compound & symmetry & case & measured & functional & remark & result \\
\hline
Ti2AgZnGa2 & P-6m2 & at 12 GPa & - & rev-vdW-DF2 & - & density of states within about 0.2 eV of the Fermi level 0.634 states/eV per atom \\
RhMg$_{2}$Sr & R3m & - & - & r²SCAN & - & density of states within about 0.2 eV of the Fermi level 0.455 states/eV per atom; mean Fermi velocity 5.353 10⁵ m/s; Drude plasma energy (mean over directions) 3.978 eV; Drude plasma energy (in the basal plane) 4.359 eV; Drude plasma energy (along c) 3.078 eV; resistivity times mean free path, ρλ (mean over directions) 19.68 10⁻¹⁶ Ω m² \\
Mn$_{2}$B$_{2}$Si & Cmmm & -2.4% biaxial strain in the (001) plane, other dimensions held & - & r2SCAN+rVV10 & - & density of states within about 0.2 eV of the Fermi level 0.339 states/eV per atom; energy relative to the unstrained cell 25.11 meV/atom; mean in-plane stress, positive in tension -21.31 GPa \\
Y2CuAu & Fm-3m & on the lattice of Y2CuGa & - & LDA & - & density of states within about 0.2 eV of the Fermi level 0.557 states/eV per atom; mean Fermi velocity 4.319 10⁵ m/s \\
HfNbMo2N4 & P3m1 & - & - & r2SCAN+rVV10 & doubtful: the average over energy may be far from the value at the Fermi level itself, and can even change the other way & density of states within about 0.2 eV of the Fermi level 0.504 states/eV per atom \\
PbZrY & P4/nmm & - & - & LDA & - & density of states within about 0.2 eV of the Fermi level 0.833 states/eV per atom \\
Zn$_{3}$CaGe & I4mm & - & - & LDA & - & density of states within about 0.2 eV of the Fermi level 0.280 states/eV per atom \\
β-GaCo & - & at 9 GPa & - & PBEsol & - & density of states within about 0.2 eV of the Fermi level 0.664 states/eV per atom; mean Fermi velocity 2.773 10⁵ m/s; shear modulus (Hill average) 88.31 GPa; Young's modulus (Hill average) 236.3 GPa; elastic constant C11 299.1 GPa; elastic constant C12 215.6 GPa \\
LaScAs & P4/nmm & on the lattice of SrScAs & - & r²SCAN & - & density of states within about 0.2 eV of the Fermi level 1.329 states/eV per atom; Drude plasma energy (mean over directions) 2.714 eV; Drude plasma energy (in the basal plane) 2.839 eV; Drude plasma energy (along c) 2.444 eV; resistivity times mean free path, ρλ (mean over directions) 16.51 10⁻¹⁶ Ω m²; resistivity times mean free path, ρλ (in the basal plane) 15.88 10⁻¹⁶ Ω m² \\
NiW & Pmma & - & - & LDA & - & density of states within about 0.2 eV of the Fermi level 0.813 states/eV per atom; mean Fermi velocity 3.552 10⁵ m/s \\
awaruite (FeNi$_{3}$) & - & -3% uniaxial strain along [110] & unstrained FeNi3 (Pm-3m): ordered moment = 2.97 μB (for Fe, neutron diffraction) & r2SCAN+rVV10 & - & density of states within about 0.2 eV of the Fermi level 0.579 states/eV per atom; mean Fermi velocity 3.898 10⁵ m/s; spin polarisation near the Fermi level -55.28 %; largest spin moment on one atom 3.180 μB; energy relative to the unstrained cell 10.47 meV/atom; uniaxial stress, positive in tension -10.76 GPa \\
AuTa & Cmme & at 5 GPa & - & LDA & - & density of states within about 0.2 eV of the Fermi level 0.674 states/eV per atom; mean Fermi velocity 4.963 10⁵ m/s \\
ScMg$_{6}$Ca & P-6m2 & on the lattice of CaMg6Y & - & HSE06 & - & density of states within about 0.2 eV of the Fermi level 0.662 states/eV per atom \\
ZnPt$_{2}$Au & I-4m2 & - & - & PBEsol & - & density of states within about 0.2 eV of the Fermi level 0.581 states/eV per atom; mean Fermi velocity 4.277 10⁵ m/s \\
hexagonal NbB$_{2}$ & - & -0.8% biaxial strain in the (10-10) plane & - & rev-vdW-DF2 & - & density of states within about 0.2 eV of the Fermi level 0.342 states/eV per atom; mean Fermi velocity 8.276 10⁵ m/s; energy relative to the unstrained cell 2.333 meV/atom; mean in-plane stress, positive in tension -5.071 GPa \\
CrB-type YGe & Cmcm & -0.8% biaxial strain in the (001) plane & - & r²SCAN & - & density of states within about 0.2 eV of the Fermi level 0.467 states/eV per atom; mean Fermi velocity 4.876 10⁵ m/s; energy relative to the unstrained cell 1.657 meV/atom; mean in-plane stress, positive in tension -1.520 GPa \\
GaCdSc$_{2}$ & Fm-3m & on the lattice of Sc2ZnGa & - & LDA & - & density of states within about 0.2 eV of the Fermi level 0.804 states/eV per atom; mean Fermi velocity 2.393 10⁵ m/s \\
PbSi$_{3}$Ge$_{4}$ & P3m1 & - & - & PBEsol+SOC & - & density of states within about 0.2 eV of the Fermi level 0.159 states/eV per atom \\
V$_{2}$Zr$_{2}$CN$_{3}$ & Pm & - & - & r2SCAN+rVV10 & - & density of states within about 0.2 eV of the Fermi level 0.353 states/eV per atom \\
α-Pd$_{3}$Nb & - & +1.8% shear strain between [110] and [001] & - & revTPSS & - & density of states within about 0.2 eV of the Fermi level 0.467 states/eV per atom; mean Fermi velocity 4.552 10⁵ m/s \\
epsilon-Ti$_{2}$N & - & -0.75% uniaxial strain along [110] & - & r2SCAN-L & - & density of states within about 0.2 eV of the Fermi level 0.488 states/eV per atom; energy relative to the unstrained cell 0.905 meV/atom; uniaxial stress, positive in tension -2.840 GPa \\
AgBa$_{2}$ & I4/mmm & - & - & HSE06 & - & density of states within about 0.2 eV of the Fermi level 0.916 states/eV per atom; mean Fermi velocity 4.290 10⁵ m/s; shear modulus (Hill average) 9.62 GPa; Young's modulus (Hill average) 23.64 GPa; elastic constant C11 32.30 GPa; elastic constant C12 5.66 GPa \\
AuGdSTe & R-3m & - & - & r2SCAN+D3(BJ) & - & density of states within about 0.2 eV of the Fermi level 0.009 states/eV per atom; largest spin moment on one atom 7.019 μB \\
CoIrZrMg & F-43m & +3% biaxial strain in the (110) plane & - & HSE06 & - & density of states within about 0.2 eV of the Fermi level 0.111 states/eV per atom; energy relative to the unstrained cell 27.41 meV/atom; mean in-plane stress, positive in tension 9.047 GPa \\
LuSi & Cmcm & on the lattice of ScSi & - & LDA (VWN) & - & density of states within about 0.2 eV of the Fermi level 0.456 states/eV per atom; mean Fermi velocity 4.935 10⁵ m/s \\
SnSi$_{3}$Ge$_{4}$ & P3m1 & at 1.5 GPa & - & MS-PBEl & - & density of states within about 0.2 eV of the Fermi level 0.080 states/eV per atom \\
GaPt$_{2}$Ag & I4/mmm & - & - & mBEEF & - & density of states within about 0.2 eV of the Fermi level 0.257 states/eV per atom; mean Fermi velocity 10.03 10⁵ m/s \\
Sn$_{2}$Mo$_{6}$O & Fm-3m & - & - & HSE06 & - & density of states within about 0.2 eV of the Fermi level 0.729 states/eV per atom \\
Nb5Ru & P4/mmm & +1.6% uniaxial strain along [100] & - & LDA & - & density of states within about 0.2 eV of the Fermi level 0.792 states/eV per atom \\
Sn3Si4C3 & R3m & +3% biaxial strain in the (0001) plane & - & PBEsol & doubtful & density of states within about 0.2 eV of the Fermi level 0.184 states/eV per atom; energy relative to the unstrained cell 13.11 meV/atom \\
NbN & R3m & - & - & optB88-vdW & - & density of states within about 0.2 eV of the Fermi level 0.472 states/eV per atom; mean Fermi velocity 3.182 10⁵ m/s \\
W$_{3}$Nb & Immm & at 6 GPa & - & r²SCAN & - & density of states within about 0.2 eV of the Fermi level 0.367 states/eV per atom; mean Fermi velocity 8.156 10⁵ m/s \\